Simulation summary

| Compound | Space group | Case | Method | Remark | Result | measured |
|---|---|---|---|---|---|---|
| AlGaSb₂ | Cm, No. 8 | - | r²SCAN | - | cell length a 14.44 Å; unit-cell parameter b 4.361 Å; c 12.31 Å; mass per unit volume 4.833 g cm⁻³; mean nearest-neighbor separation 2.663 Å | - |
| WS₂ | P6₃/mmc, No. 194 | +3.6% biaxial strain parallel to (0001) | optB88-vdW | - | theoretical direct gap Eg,dir 1.358 eV | unstrained WS2 (P63/mmc): smallest direct gap = 1.98 eV (300 K, A exciton transition energy, exciton binding not added) |
| AlAg₂BC₂ | P6̄m2, No. 187 | P = 2 GPa | PBEsol | - | cell length a 3.100 Å; c 8.437 Å; mass per unit volume 6.564 g cm⁻³; mean nearest-neighbor separation 2.094 Å; Ag-site bond length averaged over the 18 nearest neighbours 2.878 Å | - |
| CsCuSe2 | Cmcm | - | PBE+D3 | - | average electron effective mass 0.52 m_0 | - |
| cubic Pb₂MgTeO₆ | - | (001) in-plane biaxial strain of +1.5%, no out-of-plane cell relaxation | r²SCAN | - | mean nearest-neighbor separation 2.127 Å; shortest Te nearest-neighbour distance 1.924 Å; longest Te bond length in the first coordination shell 1.934 Å | - |
| AsP | - | sheet | HSE06@PBE | - | theoretical Eg 1.17 eV | - |
| MoSeTe | P3̄m1, No. 164 | - | PBE+D3(BJ) | - | volume per atom 21.9 Å^3/atom | - |
| gamma-Si₃N₄ | - | - | HSE06@PBE | - | theoretical Eg 4.74 eV | band gap = 4.8 eV (cubic spinel, powder, soft X-ray absorption and emission spectroscopy) |
| TiCaB₄C₄ | P4/m, No. 83 | - | PBEsol | - | cell length a 5.283 Å; c 3.249 Å; mass per unit volume 3.282 g cm⁻³; mean nearest-neighbor separation 1.714 Å | - |
| ReSSe | - | sheet, in the WSSe lattice | SevenNet-0 (machine-learned potential) | - | wavenumber of the lowest-lying optical phonon at the Brillouin zone centre (negative if imaginary) 162.1 cm⁻¹ | - |
| Ti₃ZrO₈ | C222, No. 21 | +0.8% biaxial strain parallel to (010) | rigid-ion Morse (force field) | - | volume per atom 12.2 Å^3/atom | - |
| SnGeO4 | Pmn21 | +2% biaxial strain in the (010) plane, other dimensions held | PBE | - | average in-plane normal stress (+ tensile, − compressive) 8.267 GPa | - |
| Ga₄PAs₃ | Amm2, No. 38 | - | PBEsol | without LO-TO splitting | top zone-centre optical mode 339 cm⁻¹ | - |
| TiWS₂Se₂ | P3m1, No. 156 | P = 3 GPa | GFN1-xTB (tight binding) | - | volume per atom 16.6 Å^3/atom | - |
| NbTi₂N₃ | Immm, No. 71 | +2.25% biaxial strain parallel to (001) | r²SCAN | - | N(E) within ~0.2 eV of EF 0.420 states/eV per atom; E(ε) − E(0) 16.90 meV atom⁻¹; average in-plane normal stress (+ tensile, − compressive) 12.07 GPa | - |
| Ni₃RuGe₄ | Pm, No. 6 | +1.2% strain applied along the [001] axis | SevenNet-0 (machine-learned potential) | doubtful: it relaxed to a cell whose proportions differ from the given one's by over 8% | volume per atom 14.1 Å^3/atom | - |
| TiZrHfSe₆ | P3m1, No. 156 | - | PBE+D3(BJ) | doubtful | N(E) within ~0.2 eV of EF 0.170 states/eV per atom | - |
| GaInO₃ | R3̄, No. 148 | +1.2% biaxial strain parallel to (0001) | PBEsol | - | cell length a 5.305 Å; c 13.97 Å; mass per unit volume 6.805 g cm⁻³; mean nearest-neighbor separation 2.001 Å; shortest Ga nearest-neighbour distance 1.971 Å; longest Ga bond length in the first coordination shell 2.085 Å | - |
| CrMo₂Hf | P2/m, No. 10 | - | SevenNet-0 (machine-learned potential) | doubtful: it relaxed to a cell whose proportions differ from the given one's by over 8% | volume per atom 16.4 Å^3/atom | - |
| Mg₂SrN₂ | P3̄m1, No. 164 | - | PET-MAD-S 1.6 (machine-learned potential) | - | Voigt–Reuss–Hill shear modulus 74.47 GPa; aggregate Young's modulus Y (VRH) 177.2 GPa; elastic tensor component C11 191.2 GPa; elastic tensor component C12 44.08 GPa; elastic tensor component C13 50.33 GPa; elastic tensor component C33 185.6 GPa | - |
| NbTi3C2Si2 | Pmm2 | - | PBEsol | - | N(E) within ~0.2 eV of EF 0.656 states/eV per atom | - |
| SnZrPb₂O₆ | P4mm, No. 99 | -2.4% strain applied along the [001] axis | PBEsol | - | volume per atom 13.9 Å^3/atom | - |
| TiZnTl₂S₄ | C2/m, No. 12 | - | r²SCAN | - | volume per atom 21.8 Å^3/atom | - |
| SiGe | P63mc | -4.5% biaxial strain in the (0001) plane | LDA | - | wavenumber of the lowest-lying optical phonon at the Brillouin zone centre (negative if imaginary) 52.44 cm⁻¹ | - |